## diselenium pentoxide [P2_1/c]
r²SCAN+D4 results
volumetric mass density: 3.67 g cm⁻³
signed distance to the hull of all other phases (positive above): 77 meV per atom

## cesium aluminate [P2/m]
r²SCAN0 results
volume per atom: 17.3 Å3/atom
measured: CsAlO2 (Fd-3m): volume = 16.60 Å³/atom (diffraction)

## Sr2PaP3 [Immm]
r²SCAN+rVV10 results
volume per atom: 26.4 Å3/atom

## LaFe6Pt2TlSb24 [R-3], temperature: 300
Boltzmann equation in r²SCAN results
average κL (r2SCAN, 300 K): 2.3 W/m-K
minimum over directions of the lattice thermal conductivity κl at 300 K from r2SCAN Boltzmann transport: 2.11 W/m-K
highest-to-lowest directional ratio of lattice thermal conductivity κl at 300 K obtained by solving the BTE with r2SCAN force constants: 1.13
mean fractional phonon linewidth at T = 300 K from r²SCAN Boltzmann transport calculations: 0.85 %
wave-like tunneling fraction of the lattice thermal conductivity at 300 K from the Boltzmann transport equation with r2SCAN: 9.92 %

## Be19CrO20 [P4_2/mmc]
r²SCAN+U results
bulk modulus B: 221 GPa

## oxygen difluoride (211) [Aea2]
r²SCAN+rVV10 results
surface energy γ: 0.09 J m⁻²

## delafossite AgScO2 [R-3m]
DFT (r2SCAN) results
heat of formation: -2.51 eV/atom

## K3HTe [Pm-3m]
DFT (r2SCAN) results
volumetric mass density: 2.68 g cm⁻³
signed distance to the hull of all other phases (positive above): -20 meV per atom
cohesive energy: 2.30 eV/atom

## As2O5 [P41212]
DFT (r2SCAN) results
heat of formation: -1.19 eV/atom
measured: As2O5 (orthorhombic, P212121): formation enthalpy = -924.9 kJ/mol, or -1.369 eV/atom (298.15 K)

## RaSiO3 [P2_12_12_1]
DD-r²SCANH with spin-orbit coupling results
Eg^dir − Eg (DD-r2SCANH): 0.15 eV

## Gd2FeIrB4 [P2_1/m]
r²SCAN+rVV10 results
volumetric mass density: 10.25 g cm⁻³
signed distance to the hull of all other phases (positive above): 45 meV per atom
cohesive energy: 6.37 eV/atom
density of states at the Fermi energy: 0.22 per eV per atom

## Y2MgHfO6 [P2_1/c]
DFT (r2SCAN) results
heat of formation: -3.66 eV/atom

## Rb4Au3Cl [Im-3m], carriers: holes
PBEsol, with HSE06's band energies results
hole mobility along the highest-mobility axis (full matrix elements): 100 cm2/V·s
weighted hole mobility μ(m*_DOS/me)^(3/2): 10 cm2/V·s
momentum relaxation time τm for holes: 14 fs
magnitude of the Seebeck coefficient at a hole concentration of 10¹⁸ cm⁻³ in that model: 300 μV/K
acoustic-phonon share of the inverse hole mobility 1/μh (nearest 5%): 0.00 %
density of states effective mass m*d of holes from HSE06 bands: 0.21 m_0

## double perovskite bismuth iron chromium oxide
DFT (r2SCAN) results
heat of formation: -1.66 eV/atom

## chalcopyrite zinc germanium phosphide [I-42d]
r²SCANh, of the electrons alone, at long wavelengths results
n_max − n_min: 0.030
refr. index: 3.125
measured: size of the birefringence = 0.0397 (single crystal, long-infrared value), refractive index = 3.09 (chalcopyrite)

## Sc20Zr7N26 [Fm-3m]
DFT (r2SCAN) results
bulk modulus B: 218 GPa